Co1 Ni1 Si2 in P21 was studied in r²SCAN, where its ΔHf equals -0.5 eV/atom.
Within HSE06, Ag1 Hg2 Mg4 Rh1 in R-3m (remark: doubtful: it includes the strain energy of another functional's geometry) is found to have a ΔHf of -0.3 eV/atom.
ordered K0.75Na0.25NbO3 in Im-3m (-3.6% biaxial strain in the (111) plane) was studied in r²SCAN, where its average of the two in-plane principal stresses (tension taken as positive) equals -13.46 GPa.
Within HSE06, Ge1 Sc2 Te4 in I-4 is found to have an electron effective mass m* of 0.72 m_0.
Within HSEsol, Ga2 In1 in I4/mmm (+1% uniaxial strain along [100]) is found to have a calculated VBM–CBM gap of 0.0 eV.
As measured, CoF3 (R-3c) has a volume of 12.09 Å³/atom (diffraction). Within r²SCAN, cobalt trifluoride in Pm-3m (remark: doubtful) is found to have a cell volume per atom of 14 A^3/atom.
Ru5 Ti2 in R-3m was studied in PET-OMAD-S (machine-learned potential) (remark: without LO-TO splitting), where its highest phonon wavenumber at q = 0 (without LO–TO splitting) equals 263 cm-1.
When unstrained SiC (α, P63mc) is measured, the electron mass is 0.62 m_e (weighted average over directions). Within GGA-PBEsol, 51R-silicon carbide in R3m (+1.2% uniaxial strain along [0001]) (remark: doubtful) is found to have an electron effective mass m* of 0.49 m_0.
Within HSE06, Fe2 Pt1 in P-3m1 is found to have an electronic density of states near the Fermi level (within about 0.2 eV) of 0.366 states/eV per atom, a spin polarisation in the vicinity of the Fermi level of -41.13 % and a largest atomic spin magnetic moment of 3.472 Bohr magnetons.
MgTaCo2 in Fm-3m was studied in r²SCAN, where its spectral reflectance at 589 nm equals 53.08 %, its index of refraction n for 589 nm light equals 4.705, its extinction coefficient k at 589 nm equals 2.750, its index of refraction n for 193 nm light equals 1.022 and its extinction coefficient k at 193 nm equals 1.849.
Co1 O6 P1 Sr2 in Fm-3m was studied in vdW-DF2, where its magnetization M equals 0.4 μB per atom.
Within SCAN+rVV10, Ge1 Ru2 in P-62m is found to have a calculated VBM–CBM gap of 0.0 eV.